Calculated properties

We ran r²SCAN on Ca2LuF7 in Aem2 and found that its computed E_gap is 7.80 eV. When SmFeO3 in R3c is calculated with HSE06 (remark: 4f levels left out), the computed E_gap is 3.86 eV. As measured, SmFeO3 (Pnma) has an optical gap of 2.06 eV. When RbNaSnS2 in Pnma is calculated with HSE06, the computed E_gap is 1.21 eV. When Cd4GeSe6 in Cc is calculated with HSEsol, the computed E_gap is 1.58 eV. In the lab, it shows a band gap of 1.77 eV (single crystal, direct, photocurrent quantum yield spectra). When ScHfOs2 in Fm-3m is calculated with r²SCAN, the computed E_gap is 0.00 eV. We ran HSE06 on LiLuMo2O8 in I-4 and found that its computed E_gap is 4.44 eV. As measured, LiLuMo2O8 (scheelite-type, I41/a) has a band gap of 3.58 eV. When TlMnF4 in C2/c is calculated with r²SCAN+U+rVV10, the computed E_gap is 1.84 eV. When TlHgF3 in Pnma is calculated with r²SCAN+rVV10, the computed E_gap is 2.82 eV. When MnVO(PO4) in P-1 is calculated with r²SCAN+U, the computed E_gap is 1.08 eV. We ran HSEsol on caesium silver indium bromide (Cs2AgInBr6) in P4/mmm and found that its computed E_gap is 0.00 eV. As measured, Cs2AgInBr6 (Fm-3m) has an optical gap of 2.36 eV (powder, diffuse reflectance). We ran HSE06 on wurtzite MgS in P63mc and found that its computed E_gap is 4.57 eV. When Li3Rh in Fm-3m is calculated with HSE06, the computed E_gap is 0.00 eV. When rhombohedral BiAlO3 is calculated with HSE06, the computed E_gap is 4.10 eV. We ran r²SCAN0 on Cs2NaAcCl6 in Fm-3m and found that its computed E_gap is 7.51 eV. We ran HSEsol on AgBr2 in I-4 and found that its computed E_gap is 1.10 eV. We ran HSE06+D3 on SO3I2Cl in P-1 and found that its computed E_gap is 1.38 eV. We ran r²SCAN on ordered Hf0.5Zr0.5B2 in Cmmm and found that its computed E_gap is 0.00 eV. We ran an optimally tuned hybrid with spin-orbit coupling on Ca2CdP2 in Cmc21 and found that its computed E_gap is 2.15 eV. Measurements on it find an optical gap of 1.98 eV (at an unstated temperature, by optical measurements). We ran HSE06 on zirconium nitride iodide (ZrNI) in P-3m1 and found that its computed E_gap is 1.43 eV. When manganese(II) selenide (MnSe) in P42cm is calculated with PBE, the computed E_gap is 0.68 eV. When MnSe (NaCl type, Fm-3m) is measured, the band gap is 2.5 eV. When Ca2Ni3Si6 in Cmmm is calculated with r²SCAN, the computed E_gap is 0.00 eV. When Se6Br3Cl in P1 (start: r²SCAN) is calculated with GW (G₀W₀@r²SCAN), the computed E_gap is 1.85 eV. We ran HSE06 on LiZnN in F-43m and found that its computed E_gap is 1.95 eV. In the lab, it shows a band gap of 1.91 eV (at an unstated temperature). We ran r²SCAN+D4 on IrSeI in P42/mmc and found that its computed E_gap is 0.00 eV. When Bi2HgO2Se2 in C2/m is calculated with HSE06+D3, the computed E_gap is 1.77 eV. We ran GW (G₀W₀@HSE06) on BaPt(CN)4 in P4/mmm and found that its computed E_gap is 5.22 eV. We ran r²SCAN on Zr2Ti3Si4 in P21/c and found that its computed E_gap is 0.00 eV. When KCuC2 in P42/mmc is calculated with HSE06, the computed E_gap is 3.09 eV. When PdSeCl in C2/m (start: r²SCAN) is calculated with GW (G₀W₀@r²SCAN), the computed E_gap is 1.34 eV. When SrLa2Se4 in I-42d is calculated with HSE06, the computed E_gap is 2.64 eV. We ran HSE06 on ordered MoSe0.5S1.5 in P21/m and found that its computed E_gap is 1.37 eV. When MoSe0.5S1.5 (alloy, P63/mmc) is measured, the optical gap is 1.79 eV (1 layer, photoluminescence). When rubidium fluoroborate (RbBF4) in R3m is calculated with HSE06, the computed E_gap is 10.17 eV.